{"formula": "CuCaTeF", "sg": "#129", "xc": "SCAN+rVV10", "formation enthalpy [eV atom⁻¹]": -2.06}
{"formula": "Al4AgNi2Co", "sg": "#123", "xc": "SevenNet-0 (machine-learned potential)", "formation enthalpy [eV atom⁻¹]": -0.48}
{"formula": "GaAl3BP5", "sg": "R3m", "case": "-2% biaxial strain in the (0001) plane", "xc": "DD-PBE0", "theoretical Eg (direct) [eV]": 1.785}
{"formula": "Cd2Hg2BeS5", "sg": "#44", "xc": "r²SCAN-L", "cell volume per atom [Å3/atom]": 23.3}
{"formula": "lanthanum lutetium oxide", "sg": "#62", "case": "(001) in-plane biaxial strain of +2%, no out-of-plane cell relaxation", "observed": "unstrained LaLuO3 (perovskite, Pnma): optical gap 5.6 eV", "xc": "HSE06", "theoretical Eg (direct) [eV]": 6.163}
{"formula": "ZnCu2Zr", "sg": "#225", "observed": "volume 14.75 Å³/atom (diffraction)", "xc": "rSCAN", "cell volume per atom [Å3/atom]": 14.6}
{"formula": "Al3PtRu2", "sg": "#65", "xc": "PET-OMAD-S (machine-learned potential)", "polycrystalline shear modulus in the Voigt-Reuss-Hill approximation [GPa]": 106.9, "Young's modulus (Voigt–Reuss–Hill average) [GPa]": 272.4, "Poisson's ratio (Hill)": 0.274, "vL (polycrystal) [km/s]": 5.887, "transverse sound velocity vt of the polycrystalline aggregate [km/s]": 3.286, "θD^el [K]": 459.0}
{"formula": "SrGe2Br3Cl3", "sg": "#8", "xc": "HSE06", "remark": "doubtful: the cells may differ in a second way, such as a distortion that only some of them made, so their differences needn't come from the stated change", "theoretical bandgap [eV]": 3.41}
{"formula": "FeC2N2Se2", "sg": "#12", "xc": "r²SCAN+rVV10", "remark": "not the ground state", "magnetization M [μB per atom]": 0.57}
{"formula": "Li2ReBr6", "sg": "R-3", "xc": "r²SCAN+rVV10", "remark": "not the ground state", "magnetization M [μB per atom]": 0.33}
{"formula": "AlTiO3", "sg": "#148", "case": "+1% equibiaxial strain in (0001)", "xc": "r2SCAN", "electronic density of states near the Fermi level (within about 0.2 eV) [states/eV per atom]": 0.401, "spin polarisation of the electronic states near the Fermi level [%]": 100, "largest on-site spin moment [μ_B]": 0.736, "energy difference ΔE with respect to the unstrained lattice [meV/atom]": 2.706, "average in-plane normal stress (+ tensile, − compressive) [GPa]": 4.434}
{"formula": "NiAs-type titanium monosulphide", "case": "+3% [11-20]/[1-100] shear strain", "xc": "r2SCAN", "wavenumber of the lowest-lying optical phonon at the Brillouin zone centre (negative if imaginary) [cm-1]": 240.2}